Mn3Si (Pm-3n), at 8 GPa by r2SCAN meta-GGA (remark: doubtful) => V/N 10.9 Å^3/atom [experiment: Mn3Si (Fm-3m) at ambient pressure: volume 11.67 Å³/atom (diffraction)]
Cu2ZnSnO4 (P1) by HSE06 hybrid DFT => volumetric mass density 6.165 g/cm³, average distance from each atom to its closest neighbor 1.889 Å, lattice parameter along the a axis 6.357 Å, lattice constant b 7.533 Å, unit-cell parameter c 7.568 Å
Y2GeBr2 (P-3m1), on the lattice of La2GeBr2 by HSE06+D3(BJ) => theoretical minimum direct band gap 1.556 eV
InGa3Al2As2Sb4 (P1), P1 order with 50% unlike pairs by r2SCAN meta-GGA => V/N 27.9 Å^3/atom